Q: What does r²SCAN give for monoclinic Tb₂O₃ (remark: 4f levels left out)?
A: The computed least direct gap is 4.65 eV.
Measurements on Tb2O3 (Ia-3) find a band gap of 3.8 eV (optical edge).

Task: estimate the HSE06 result for F1 I1 K2 in P4/nmm.
Answer: computed least direct gap 5.44 eV, computed band gap with spin-orbit coupling 5.10 eV and computed least direct gap with spin-orbit coupling 5.11 eV

Task: estimate the HSE06 result for CsCl-type CsI in Pm-3m.
Answer: computed least direct gap 5.05 eV, computed band gap with spin-orbit coupling 4.69 eV and computed least direct gap with spin-orbit coupling 4.69 eV
Experimentally, it has a band gap of 6.0 eV (approximate, undoped) and a band gap of 6.37 eV.

Task: estimate the HSE06 result for Na2 Pu1 S4 U1 in P2/m.
Answer: computed least direct gap 0.53 eV

Q: What does HSE06 give for As1 Cd1 Cl6 Tl1 in P312?
A: The computed least direct gap is 3.92 eV, the computed band gap with spin-orbit coupling is 3.51 eV and the computed least direct gap with spin-orbit coupling is 3.84 eV.

Q: What does HSE06 give for Cl4 F2 Mn1 Rb2 in I4/mmm?
A: The computed least direct gap is 2.19 eV.

Task: estimate the HSE06 result for C14H8S4 in P-1.
Answer: computed least direct gap 2.78 eV and computed band gap with spin-orbit coupling 2.77 eV

Task: estimate the HSE06 result for RbCrTe2 in P-3m1.
Answer: computed least direct gap 1.63 eV and computed band gap with spin-orbit coupling 0.63 eV

Task: estimate the HSE06 result for Ca1 Fe2 Np1 O6 in P1.
Answer: computed least direct gap 1.75 eV

Task: estimate the HSE06 result for Mg1 O10 P2 V2 in P2₁/c.
Answer: computed least direct gap 3.44 eV

Task: estimate the HSE06 result for C₁₂H₈N₄NiO₂ in P2₁/c.
Answer: computed least direct gap 3.04 eV

Q: What does r2SCAN+U give for K1 Mo1 O8 P2 in P2₁/c?
A: The computed least direct gap is 2.68 eV.

Q: What does GW (G0W0@r2SCAN) give for Ca1 F6 Pt1 in R-3?
A: The computed least direct gap is 7.10 eV, the quasiparticle weight at valence top is 0.80, the quasiparticle weight at conduction bottom is 0.82, the computed band gap with spin-orbit coupling is 6.85 eV and the computed least direct gap with spin-orbit coupling is 6.91 eV.

Q: What does r2SCAN+rVV10 give for Ag1 Gd1 Sr1 Te3 in Cmcm?
A: The computed least direct gap is 1.38 eV and the computed band gap with spin-orbit coupling is 0.92 eV.

Q: What does HSE06 give for Hf7 O15 Sr1 in P1?
A: The computed least direct gap is 5.94 eV, the computed band gap with spin-orbit coupling is 5.93 eV and the computed least direct gap with spin-orbit coupling is 5.93 eV.

Task: estimate the HSE06 result for Au1 Cs3 F7 in P4/mbm.
Answer: computed least direct gap 2.13 eV and computed band gap with spin-orbit coupling 2.09 eV